* GaAsP2S6 (R3): vdW-DF-cx cell volume per atom 22.0 Å³/atom
* Sr2Co5B4 (#69): DFT-PBE cell volume per atom 12.2 Å³/atom
* ZrSSe (#156): MACE-MPA-0+D3(BJ) (machine-learned potential) cell volume per atom 23.4 Å³/atom
* Pt2InAs (#31): PET-OMat-S (machine-learned potential) cell volume per atom 18.5 Å³/atom
* PdPb2 (I4/mcm), +1% biaxial strain in the (001) plane: DFT-PBE cell volume per atom 24.9 Å³/atom [measured: unstrained PdPb2 (I4/mcm): volume = 22.95 Å³/atom (diffraction)]
* Al3BN4 (#36): DFT (LDA) cell volume per atom 9.0 Å³/atom
* 1T-titanium diselenide: optB88-vdW cell volume per atom 22.4 Å³/atom [measured: volume = 21.60 Å³/atom (diffraction)]
* hafnium ditelluride (#164), (0001)-plane biaxial strain: +3.6%: PBE+D3(BJ) cell volume per atom 30.1 Å³/atom
* NiPd (R-3m): DFT-PBE cell volume per atom 13.4 Å³/atom
* Mg2SnSiO6 (#146), +3.6% strain applied along the [0001] axis: rigid-ion Morse (force field) cell volume per atom 10.6 Å³/atom
* spinel ZnSc2O4: DFT-PBEsol cell volume per atom 11.7 Å³/atom
* ordered AlP0.75As0.25 (#6), (100)-plane biaxial strain: +1.5%: PET-OMAD-S+D3(BJ) (machine-learned potential) cell volume per atom 20.9 Å³/atom